- Zr2As3Se in P4mm, No. 99: r2SCAN+rVV10 formation energy per atom -1.12 eV per atom
- ThSi in Pnma, No. 62: r2SCAN+rVV10 magnetic moment per atom 0.00 μ_B/atom
- SnTe5(10-11) slab in P-3m1, No. 164: r2SCAN+rVV10 work function 4.90 eV
- MgHgCd2S4 in I-42m, No. 121: DD-r2SCANH with spin-orbit coupling energy by which the lowest direct gap exceeds the band gap with the DD-r2SCANH functional 0.00 eV
- Fe2Mo3O8 in P63mc, No. 186: r2SCAN+U largest local moment 3.45 μ_B, saturation magnetization 0.00 T, FM stabilisation energy against the most favourable competing order -8 meV per magnetic atom [measured: ordered moment 4.6 μB (for Fe, 4.2 K, neutron powder diffraction)]
- KS2O3 in Cc, No. 9: r2SCAN+rVV10 volume 17.5 Å^3/atom [measured: volume 18.19 Å³/atom (diffraction)]
- Ba6Mg7F26 in Immm, No. 71: r2SCAN theoretical density 4.64 g cm⁻³, energy relative to competing phases 1 meV atom⁻¹, cohesive energy 5.21 eV per atom
- W17O47 in P2/m, No. 10: r2SCAN+U+rVV10 (remark: the magnetic order is undecided) magnetic moment per atom 0.07 μ_B/atom
- Na3PtIn3O8 in R-3m, No. 166: r2SCAN magnetic moment per atom 0.00 μ_B/atom
- CaPtIn5 in P4/mmm: r2SCAN bulk elastic modulus 62 GPa
- dolomite-type SrSn(BO3)2, start: r²SCAN: GW (G₀W₀@r2SCAN) calculated energy band gap 6.93 eV
- SrRh6Si4 in P-6m2, No. 187: r2SCAN elongation of the equilibrium crystal shape 1, ECS flatness 1.041, area fraction of the dominant facet family in the Wulff shape 44 %, weighted surface energy of the Wulff shape 1.84 J m-2, formation energy E_f of 5 nm NPs -0.704 eV per atom, sphericity of the Wulff shape 0.97